compound  symmetry  system  functional  remark  result  observed
hexagonal zinc telluride  P63mc, No. 186  +4.5% uniaxial deformation along [0001], cell otherwise fixed  MN15-L  -  computed smallest direct gap 1.560 eV  ZnTe (P63mc): band gap = 2.3 eV (nanostructure, micro-photoluminescence of single nanowires at room temperature)
Na2CsAs  R3m, No. 160  -  MACE-MPA-0 (machine-learned potential)  without LO-TO splitting  top optical phonon 199 cm-1  -
TaVWSi6  Fmm2  -  DFT (PBEsol)  -  phonon-limited resistivity at 300 K 13 μΩ cm  -
Cu4PtSr  P-6m2, No. 187  -  TM  -  volume 16 Å³/atom  -
In6NP2As3  P3m1  +2% biaxial strain in the (0001) plane, other dimensions held  DFT (r2SCAN)  -  mean distance to the nearest neighbour 2.519 Å; shortest distance from In to its first shell of neighbours 2.170 Å; longest distance from In to its first shell of neighbours 2.659 Å  -
Al4CuAg2Ir  P3m1, No. 156  -  DFT (PBEsol)  -  elastic constant C33 195.5 GPa; elastic constant C44 31.83 GPa; Poisson's ratio (Hill average) 0.361; longitudinal speed of sound in a polycrystal 4.898 km/s; transverse speed of sound in a polycrystal 2.283 km/s; elastic Debye temperature 306.9 K  -
AuNO2F6  P2/m, No. 10  -  B3LYP  -  computed smallest direct gap 4.390 eV  -
Mg3ZnSe2Te2  R3m  on the lattice of Cd3ZnSe2Te2  PET-OMat-S (machine-learned potential)  -  lowest optical phonon at the zone centre (negative if imaginary) 33.93 cm⁻¹  -